When IrO₂ (space group P4₂/mnm, #136) is calculated with PBE+D3, the spin contribution to the Ir magnetic moment is 0.00 Bohr magnetons.
We ran HSEsol on α-Li2IrO3 (space group C2/m) and found that its spin contribution to the Ir magnetic moment is 0.57 Bohr magnetons. As measured, Li2IrO3 (C2/m) has an ordered moment of 0.4 μB (for Ir, 5.9 K, neutron powder diffraction).
We ran PBE+D3 on CsCl-type ZrIr and found that its spin contribution to the Ir magnetic moment is 0.00 Bohr magnetons.
We ran HSEsol on B2 YIr and found that its spin contribution to the Ir magnetic moment is 0.27 Bohr magnetons.
When CsCl-type LuIr is calculated with r2SCAN+D4, the spin contribution to the Ir magnetic moment is 0.00 Bohr magnetons.
We ran SCAN on alpha-Na₂IrO₃ and found that its spin contribution to the Ir magnetic moment is 0.45 Bohr magnetons. When Na2IrO3 (C2/m) is measured, the ordered moment is 0.22 μB (for Ir, zigzag order, neutron diffraction).